Calculated properties

SrP in #189 | DFT (r2SCAN) | volume 28.5 Å³ per atom; vs measured: volume 28.14 Å³/atom (diffraction)
ordered Ba$_{0.5}$Sr$_{0.5}$Tl$_{3}$ in #123 | DFT (PBE) | volume 32.8 Å³ per atom
LiPt2Zn in P4/mmm | DFT (r2SCAN) | volume 13.4 Å³ per atom
NbGe2 in P6222 | DFT (r2SCAN) | volume 16.2 Å³ per atom